At the SevenNet-l3i5+D3(BJ) (machine-learned potential) level, Al2PAs (R3m) shows a shear modulus (VRH average) of 35.49 GPa, an E$_{Hill}$ of 93.80 GPa, an elastic stiffness c11 of 148.8 GPa, an elastic stiffness c12 of 67.37 GPa, an elastic stiffness c13 of 52.08 GPa and an elastic stiffness c33 of 147.5 GPa.

According to SevenNet-0 (machine-learned potential), ordered Mg$_{0.5}$Zn$_{0.5}$SnO$_{3}$ (R3) has a shear modulus (VRH average) of 51.06 GPa, an E$_{Hill}$ of 136.9 GPa, an elastic stiffness c11 of 254.9 GPa, an elastic stiffness c12 of 124.8 GPa, an elastic stiffness c13 of 89.01 GPa and an elastic stiffness c33 of 194.2 GPa.

According to PET-OMat-S (machine-learned potential), Al$_{3}$V$_{3}$As$_{8}$ (R3) has a shear modulus (VRH average) of 12.32 GPa, an E$_{Hill}$ of 34.11 GPa, an elastic stiffness c11 of 66.97 GPa, an elastic stiffness c12 of 41.36 GPa, an elastic stiffness c13 of 40.72 GPa and an elastic stiffness c33 of 63.37 GPa.

According to PET-OMat-S (machine-learned potential), rock-salt HgTe (Fm-3m) has a shear modulus (VRH average) of 18.84 GPa, an E$_{Hill}$ of 50.37 GPa, an elastic stiffness c11 of 84.95 GPa, an elastic stiffness c12 of 34.74 GPa, an elastic stiffness c44 of 15.52 GPa and a Poisson's ratio (Voigt–Reuss–Hill average) of 0.337. In experiments on HgTe (F-43m), the shear modulus is 14.7 GPa, the Young's modulus is 39.4 GPa (290 K, Hill average from single-crystal stiffnesses) and the Poisson's ratio is 0.344 (isotropic average of measured elastic constants).

According to MACE-MPA-0 (machine-learned potential), LaPdInGa (Cmmm) has a shear modulus (VRH average) of 28.87 GPa and an E$_{Hill}$ of 75.88 GPa.

At the SevenNet-0 (machine-learned potential) level, Cu$_{2}$ScGaO$_{4}$ (Imm2) shows a shear modulus (VRH average) of 41.89 GPa, an E$_{Hill}$ of 114.0 GPa, a Poisson's ratio (Voigt–Reuss–Hill average) of 0.361, an isotropic aggregate V$_{P}$ of 6.106 km/s, a shear sound speed (polycrystalline) of 2.848 km/s and a Debye temperature (elastic) of 413.7 K.

According to MACE-MPA-0 (machine-learned potential), Ni (Fm-3m) has a shear modulus (VRH average) of 94.92 GPa, an E$_{Hill}$ of 248.4 GPa, an elastic stiffness c11 of 290.1 GPa, an elastic stiffness c12 of 179.1 GPa and an elastic stiffness c44 of 136.0 GPa. Experiment gives it a shear modulus of 76 GPa (typical value), a Young's modulus of 200 GPa (annealed), a C11 of 245 GPa (single crystal, 300 K), a C12 of 147.3 GPa (fcc) and a C44 of 125 GPa (fcc).

According to PET-OMat-S (machine-learned potential), ordered AlP$_{0.6}$As$_{0.4}$ (R3m) has a shear modulus (VRH average) of 43.71 GPa, an E$_{Hill}$ of 109.9 GPa, an elastic stiffness c11 of 141.5 GPa, an elastic stiffness c12 of 46.96 GPa, an elastic stiffness c13 of 37.61 GPa and an elastic stiffness c33 of 152.5 GPa.